{"compound": "wurtzite CuCl", "space_group": "P63mc", "system": "+2% biaxial strain in the (0001) plane, other dimensions held", "method": "GGA-PBE", "nearest-neighbor distance averaged over all atoms [Å]": 2.380, "min. Cu–1NN distance [Å]": 2.380, "maximum distance from Cu to its first-shell neighbors [Å]": 2.390}
{"compound": "Pb4Se7Sn3", "space_group": "R-3m, rhombohedral", "method": "DFT-LDA", "volume per atom [Å³/atom]": 26.7}
{"compound": "Mo2N3W", "space_group": "P6_3/mmc, hexagonal", "system": "-2.4% biaxial strain in the (0001) plane, other dimensions held", "method": "GGA-PBEsol", "calculated bandgap energy [eV]": 0.00}
{"compound": "Cu2GaInO4", "space_group": "P-3m1, trigonal", "method": "GGA-PBEsol", "remark": "doubtful", "εs": 10.1}
{"compound": "MoSi2-type CuHf2", "system": "-1.2% uniaxial strain along [001]", "method": "GGA-PBEsol", "unit-cell parameter a [Å]": 3.148, "c-axis length [Å]": 10.87, "density ρ [g cm⁻³]": 12.96, "nearest-neighbor distance averaged over all atoms [Å]": 2.797, "min. Cu–1NN distance [Å]": 2.797, "maximum distance from Cu to its first-shell neighbors [Å]": 3.148, "observed": "unstrained CuHf2 (MoSi2 type, I4/mmm): a = 3.17, c = 11.133 Å"}
{"compound": "SnPb7S2Se6", "space_group": "Pm", "method": "rev-vdW-DF2", "volume per atom [Å³/atom]": 28.5}
{"compound": "Cu2O", "space_group": "Pn-3m", "method": "GGA-PBE", "wavenumber of the lowest-lying optical phonon at the Brillouin zone centre (negative if imaginary) [1/cm]": 68.99}
{"compound": "BaF3K", "space_group": "Pm-3m, cubic", "method": "HSE06@PBE", "calculated bandgap energy [eV]": 6.68}
{"compound": "NbO5W", "space_group": "Amm2, orthorhombic", "system": "+1.2% biaxial strain in the (001) plane", "method": "GGA-PBEsol", "density of electronic states g(E) within roughly 0.2 eV on either side of the Fermi level [states/eV per atom]": 0.442, "energy relative to the unstrained structure [meV atom⁻¹]": 5.421, "average of the two in-plane principal stresses (tension taken as positive) [GPa]": 5.767}
{"compound": "Cu2InO4Sc", "space_group": "C2/m, monoclinic", "system": "-4.5% biaxial strain in the (010) plane", "method": "LDA+U", "remark": "doubtful", "hole effective mass mh* harmonically averaged over directions [mₑ]": 1.750}
{"compound": "C3Ge5", "space_group": "P-43m, cubic", "method": "PET-OMat-S (machine-learned potential)", "G_Hill [GPa]": 88.90, "Hill-averaged Young's modulus [GPa]": 215.7, "second-order elastic constant C11 [GPa]": 215.3, "second-order elastic constant C12 [GPa]": 80.15, "second-order elastic constant C44 [GPa]": 106.8}
{"compound": "hexagonal Mg2Ni", "system": "-2.4% biaxial strain in the (10-10) plane", "method": "EAM (force field)", "volume per atom [Å³/atom]": 18.8, "observed": "unstrained Mg2Ni (P6222): volume = 17.25 Å³/atom (diffraction)"}
{"compound": "AlGa2N3", "space_group": "P3m1, trigonal", "system": "+2.25% shear strain between [1-100] and [0001]", "method": "DFT-LDA", "average electron effective mass [mₑ]": 0.20}
{"compound": "HfZrO4 (hafnium zirconate)", "space_group": "Pc, monoclinic", "method": "HSE06@PBE", "calculated direct band gap [eV]": 6.193}
{"compound": "Sc2InGaSe6", "space_group": "R3", "system": "-1% biaxial strain in the (0001) plane", "method": "rVV10", "remark": "doubtful: the gap is so narrow that the bands may be inverted", "average electron effective mass [mₑ]": 0.45}
{"compound": "C5Gd4Ni2Pt", "space_group": "C2/m, monoclinic", "method": "PBE+U", "magnetization M [Bohr magnetons per atom]": 2.41}
{"compound": "Ta3VO8", "space_group": "P2/m", "system": "+2% biaxial strain in the (001) plane, other dimensions held", "method": "r2SCAN meta-GGA", "density of electronic states g(E) within roughly 0.4 eV on either side of the Fermi level [states/eV per atom]": 0.351, "DOS spin polarization near EF [%]": 47.30, "largest local magnetic moment (spin contribution) [μB]": 2.433, "average of the two in-plane principal stresses (tension taken as positive) [GPa]": 7.403}
{"compound": "YIn2GaSb4", "space_group": "Pmm2", "method": "MACE-MPA-0 (machine-learned potential)", "E_form [eV per atom]": -0.19}
{"compound": "GaInN3Sc", "space_group": "Imm2, orthorhombic", "system": "+2.4% biaxial strain in the (001) plane, other dimensions held", "method": "optB88-vdW", "energy relative to the unstrained structure [meV atom⁻¹]": 14.20, "average of the two in-plane principal stresses (tension taken as positive) [GPa]": 6.318}
{"compound": "TaV", "space_group": "P-3m1, trigonal", "method": "rSCAN", "density of electronic states g(E) within roughly 0.2 eV on either side of the Fermi level [states/eV per atom]": 1.448, "average Fermi velocity [10⁵ m/s]": 2.503}
{"compound": "CaFe2O4", "space_group": "Cmcm", "method": "GGA-PBEsol", "density of electronic states g(E) within roughly 0.4 eV on either side of the Fermi level [states/eV per atom]": 0.677, "DOS spin polarization near EF [%]": -32.08, "largest local magnetic moment (spin contribution) [μB]": 3.120, "observed": "CaFe2O4 (Pnma): ordered moment = 4 μB (for Fe, 4.2 K)"}
{"compound": "MnNiS2", "space_group": "Fd-3m, cubic", "method": "GGA-PBE", "remark": "doubtful", "calculated bandgap energy [eV]": 0.00}
{"compound": "In4Al2As3Sb3", "space_group": "Amm2", "system": "at 3 GPa", "method": "r2SCAN meta-GGA", "volume per atom [Å³/atom]": 23.5}
{"compound": "GeSi", "space_group": "P6_3mc, hexagonal", "system": "-4.5% biaxial strain in the (11-20) plane, other dimensions held", "method": "GGA-PBEsol", "nearest-neighbor distance averaged over all atoms [Å]": 2.314, "min. Si–1NN distance [Å]": 2.300, "maximum distance from Si to its first-shell neighbors [Å]": 2.338}
{"compound": "Al4O4TeSe", "space_group": "Cmmm", "method": "r2SCAN meta-GGA", "E_form [eV per atom]": -1.94}
{"compound": "GeSn", "space_group": "R-3m, rhombohedral", "system": "-3% biaxial strain in the (11-20) plane", "method": "PET-OMat-S (machine-learned potential)", "volume per atom [Å³/atom]": 29.3}
{"compound": "Li2NbO6Ta", "space_group": "R-3, rhombohedral", "method": "GGA-PBE", "average electron effective mass [mₑ]": 0.62}
{"compound": "Ga4S2SeTe", "space_group": "Fmm2, orthorhombic", "system": "-1.5% uniaxial strain along [001], other dimensions held", "method": "DFT-LDA", "calculated bandgap energy [eV]": 0.00}
{"compound": "δ-tungsten mononitride", "space_group": "P-6m2, hexagonal", "system": "at 4 GPa", "method": "GGA-PBE", "volume per atom [Å³/atom]": 10.2, "observed": "WN (P-6m2) at ambient pressure: volume = 10.23 Å³/atom (diffraction)"}
{"compound": "orthorhombic niobium oxide phosphate", "space_group": "Pnma, orthorhombic", "method": "GGA-PBEsol", "volume per atom [Å³/atom]": 14.7, "observed": "volume = 14.25 Å³/atom (diffraction)"}
{"compound": "Na2LaNdO4", "space_group": "I-4m2", "system": "+2% uniaxial strain along [110]", "method": "MACE-MPA-0 (machine-learned potential)", "volume per atom [Å³/atom]": 16.3}
{"compound": "Au2S4SnZn", "space_group": "I-42m, tetragonal", "method": "GGA-PBEsol", "E_form [eV per atom]": -0.25}